We ran DFT (LDA) on SO2 [Aea2] and found that its cell volume per atom is 13.3 A^3/atom. Experimentally, it has a volume of 18.45 Å³/atom (143 K, diffraction).
We ran hybrid DFT (HSE06) on ordered In0.5Al0.5P [Pmn2_1] and found that its theoretical band gap is 2.28 eV. Measurements on In0.5Al0.5P (zincblende random alloy, F-43m) find a smallest direct gap of 2.6 eV (film, low-temperature optical absorption).